Computed values

HSE06@PBE run on C8Si7Zr (P3m1) finished: computed minimum direct band gap = 1.867 eV
DFT-r2SCAN run on Hg2SSe (P3m1) (remark: without LO-TO splitting) finished: highest optical phonon frequency at Γ = 239 1/cm
DFT-PBEsol run on zirconium tungsten nitride (ZrWN2) (P-6m2) finished: ΔH_f = -0.9 eV per atom
DFT-PBE run on FeCoB2 (P21/m), +3% uniaxial strain along [100] finished: largest B–ligand distance in the first coordination shell = 1.811 Å, mean ε_trans = -0.968 %
DFT (LDA) run on As2Ga3P (P3m1), P3m1 site ordering, fraction of unlike pairs = 33% finished: ΔE relative to the P63mc configuration = -0.003 meV per atom
HSE03 run on yttrium scandium gallium nitride (YScGaN3) (Imm2) finished: computed minimum direct band gap = 2.554 eV
DFT (LDA) run on intermetallic Fe2Co3Ni3 (P-4m2), +1% isotropic strain within the (001) plane finished: magnetic moment = 1.4 μB/atom
MACE-MPA-0 (machine-learned potential) run on Cd4GeSiO8 (I-4) finished: ΔH_f = -1.7 eV per atom
optB88-vdW run on intermetallic TaNb2Ru9 (Cmmm) finished: computed E_gap = 0.0 eV
GFN1-xTB (tight binding) run on Ga4NPAs2 (Fmm2) finished: atomic volume = 20 Å³/atom
PBE+D3(BJ) run on demicheleite-(Br) (bismuth thiobromide), -4.5% isotropic strain within the (100) plane finished: computed E_gap = 1.8 eV; vs observed: unstrained BiSBr (Pnma): band gap = 1.95 eV (experimental value quoted from Springer Materials)
MACE-MPA-0 (machine-learned potential) run on intermetallic Ba6AgIn (P-6m2) finished: atomic volume = 46 Å³/atom